DFT results

SevenNet-l3i5 (machine-learned potential) run on Rb₂TiH₅ (No. 123) finished: incompressibility = 14 GPa
r2SCAN meta-GGA run on Tl₂MnF₄ (No. 139) (remark: doubtful: two programs disagree under PBEsol) finished: theoretical energy gap = 1.15 eV
HSEsol run on AgCuSO₄ (No. 82) finished: theoretical Eg (direct) = 2.568 eV, median photon energy of the optical transitions = 11.54 eV
rev-vdW-DF2 run on NbSnS2Se2 (P-3m1), +1% biaxial strain in the (0001) plane, other dimensions held finished: D(E) averaged from about 0.2 eV below to about 0.2 eV above EF = 0.394 states/eV per atom, strain energy per atom = 2.032 meV atom⁻¹, average of the two in-plane principal stresses (tension taken as positive) = 1.574 GPa
DFT (PBEsol) run on ScPd6In2 (P-62m) (remark: without LO-TO splitting) finished: top zone-centre optical mode = 255 cm^-1
SevenNet-0 (machine-learned potential) run on lead tungstate (PbWO₄) (No. 141) (remark: without LO-TO splitting) finished: top zone-centre optical mode = 895 cm^-1 [experiment: PbWO4 (scheelite, I41/a): highest zone-centre phonon 906 cm⁻¹ (300 K, Raman scattering)]
r2SCAN+rVV10 run on SnSi₄O₉ (No. 5), at 6 gigapascals finished: hole effective mass (harmonic mean over directions) = 2.439 m_e
DFT (PBEsol) run on cadmium germanium nitride (CdGeN₂) (No. 122) finished: second-order elastic constant C33 = 191.0 GPa, second-order elastic constant C44 = 102.8 GPa, Hill-averaged Poisson ratio = 0.311, polycrystalline P-wave velocity = 6.160 km/s, S-wave velocity of the polycrystalline material = 3.227 km/s, ΘD (elastic) = 456.6 K
HSE06 hybrid DFT run on MnNi₅Ga₆ (No. 71) (remark: not the ground state; doubtful: it includes the strain energy of another functional's geometry) finished: enthalpy of formation = -0.33 eV per atom
HSE06 hybrid DFT run on MnRh5Ag2 (I4/mmm) (remark: not the ground state) finished: magnetization M = 0.48 μB per atom
r2SCAN meta-GGA run on IrCo₆ (No. 166) finished: average volume per atom = 11.6 Å^3/atom
SOGGA11 run on Ca₄Mg₄Si₃Ge (No. 107), +1.5% biaxial strain in (001), no Poisson relaxation finished: theoretical Eg (direct) = 0.393 eV
HSE06 hybrid DFT run on PtGa₂SnO₆ (No. 146) finished: enthalpy of formation = -1.13 eV per atom
DFT (PBEsol) run on Ta₁₂SnRh₃ (No. 202) finished: average volume per atom = 17.1 Å^3/atom
HSE06 hybrid DFT run on Heusler AuAgZn₂ finished: D(E) averaged from about 0.2 eV below to about 0.2 eV above EF = 0.208 states/eV per atom, average electron speed at the Fermi level = 16.25 10⁵ m/s, modulus of rigidity (Hill average) = 28.98 GPa, modulus of elasticity (Hill average) = 80.06 GPa, second-order elastic constant C11 = 123.6 GPa, second-order elastic constant C12 = 106.8 GPa
r2SCAN meta-GGA run on Ba₂TiBiSe₆ (No. 148), constrained to the Sr₂TiBiSe₆ lattice finished: average nearest-neighbor distance = 2.696 Å, avg. NN distance at the Ba site (6 neighbors) = 3.369 Å